DFT results

compound; space group; system; theory; remark; calculated band gap [eV]; observed
K2BiBS4; P21/m; -; hybrid DFT (HSE06); -; 2.63; -
Cs2LiScCl6; Fm-3m, no. 225; -; DD-r2SCANH with spin-orbit coupling; -; 7.13; -
Tl2MgF4; I4/mmm, no. 139; -; hybrid DFT (HSE06); -; 4.81; -
ScTaO4; P-1, no. 2; no spin; DFT (r2SCAN); -; 4.01; -
Ba2CaF6; I4/mmm, no. 139; -; r2SCAN0; -; 9.57; -
K2EuNbO4S; P4/nmm, no. 129; -; DFT (r2SCAN); -; 0.84; -
Li4(SO4)S; Ima2, no. 46; -; hybrid DFT (HSE06); -; 5.43; -
LiMnP; P42/mmc, no. 131; -; HSE06+D3; -; 1.82; -
TlSr2SbO6; P21/c, no. 14; -; DFT (r2SCAN); -; 1.65; -
orthorhombic BeSiN2; Pna21; -; evGW0; -; 7.59; -
Ni3GeP2; Cc, no. 9; no spin; DFT (r2SCAN); -; 0.00; -
Na2CdGeSe4; I-4, no. 82; -; HSEsol; -; 2.52; -
CsCuTe; P63/mmc; -; hybrid DFT (HSE06); -; 1.49; -
Ac2SnO2S3; Pnma; -; DFT (r2SCAN); -; 2.27; -
TlScS2; P63/mmc, no. 194; -; an optimally tuned hybrid with spin-orbit coupling; -; 1.43; band gap = 1.51 eV (optical)
La3BN4; Pnma, no. 62; -; r2SCANh; -; 1.29; -
Cs2LiPO4; Cmc21, no. 36; -; hybrid DFT (HSE06); -; 6.11; -
Mg4TlSb2As; P4/mmm; -; DFT (r2SCAN); -; 0.55; -
La4Zr3O12; R3, no. 146; -; hybrid DFT (HSE06); -; 5.19; -
PbBeF4; P21, no. 4; -; HSE06+D3; -; 6.93; -
EuPdSn; Pnma, no. 62; -; DFT (r2SCAN); -; 0.00; -
Y2Sc3O7; C2/m, no. 12; -; DFT (PBE); -; 0.00; -
WSe2; R3m, no. 160; -; hybrid DFT (HSE06); -; 1.72; WSe2 (phase not stated): band gap = 1.2 eV (indirect, bulk, p-type)
NaTbS2; R-3m; permittivity: PBEsol; an optimally tuned hybrid with PBEsol's permittivity; 4f levels left out; 3.65; -
A15 V3Au; Pm-3n, no. 223; -; DFT (PBE); -; 0.00; band gap = 0 eV (A15, a metal, no gap)
Au3TaSe4; P-43m, no. 215; -; hybrid DFT (HSE06); -; 1.29; -
LiYTe2; I41/amd, no. 141; -; hybrid DFT (HSE06); -; 1.55; -
Ca2ZrO4; Cmc21, no. 36; -; hybrid DFT (HSE06); -; 4.60; -
BiSbTe3; R3m; -; r2SCAN+D3; -; 0.51; -
TlYSe2; R-3m; -; r2SCANh; -; 2.00; -
AgCd; Immm, no. 71; -; DFT (r2SCAN); -; 0.00; AgCd (Pm-3m): band gap = 0 eV (metallic, no gap)
KPbCl5; I4mm; -; DFT (r2SCAN); -; 1.54; -